{"formula": "Sb2Te3", "sg": "Pnma", "xc": "r²SCAN+D3(BJ)", "volume [Å³ per atom]": 33.6, "measured": "Sb2Te3 (R-3m): volume 31.97 Å³/atom (302 K, diffraction)"}
{"formula": "NaAg2TlCl6", "sg": "R3", "xc": "DFT-HSE06", "volume [Å³ per atom]": 25.5}
{"formula": "HgZn3S2Se2", "sg": "Amm2", "xc": "PET-OMAD-S (machine-learned potential)", "volume [Å³ per atom]": 22.2}
{"formula": "Ga7P5Sb2", "sg": "R3m", "xc": "DFT-HSE06", "volume [Å³ per atom]": 22.7}
{"formula": "HfSnSe2Te2", "sg": "P-3m1", "xc": "HSE06+D3(BJ)", "volume [Å³ per atom]": 26.2}
{"formula": "trigonal LiNbO3", "case": "at 6 GPa", "xc": "DFT-HSE06", "volume [Å³ per atom]": 10.0, "measured": "LiNbO3 (R3c) at ambient pressure: volume 10.62 Å³/atom (diffraction)"}
{"formula": "A15 Nb3Ga", "sg": "Pm-3n", "xc": "SevenNet-0 (machine-learned potential)", "volume [Å³ per atom]": 17.5, "measured": "volume 17.21 Å³/atom (diffraction)"}
{"formula": "Ba3Lu2O7", "sg": "I4/mmm", "case": "at 6 GPa", "xc": "DFT-HSE06", "volume [Å³ per atom]": 16.0}
{"formula": "Ca6PtAg", "sg": "Amm2", "case": "+1.5% uniaxial strain along [010]", "xc": "DFT-r2SCAN", "volume [Å³ per atom]": 32.5}
{"formula": "Cd3ZnS2Se2", "sg": "P3m1", "xc": "DFT-r2SCAN", "volume [Å³ per atom]": 25.6}
{"formula": "PtCu4", "sg": "I4/m", "xc": "r²SCAN+rVV10", "volume [Å³ per atom]": 12.2}
{"formula": "Nb2MoRu", "sg": "Fm-3m", "xc": "rSCAN", "volume [Å³ per atom]": 16.2}
{"formula": "Hf3ZrGe4Sb4", "sg": "I4mm", "case": "at 1 GPa", "xc": "DFT-PBEsol", "volume [Å³ per atom]": 20.1}
{"formula": "BaCoNiP2", "sg": "I-4m2", "xc": "SevenNet-l3i5 (machine-learned potential)", "volume [Å³ per atom]": 18.3}
{"formula": "Rb4Au4Se2TeS", "sg": "Imm2", "case": "at 2 GPa", "xc": "DFT-r2SCAN", "volume [Å³ per atom]": 30.3}
{"formula": "CrNi2Pd", "sg": "P4/mmm", "xc": "DFT-PBEsol", "volume [Å³ per atom]": 11.9}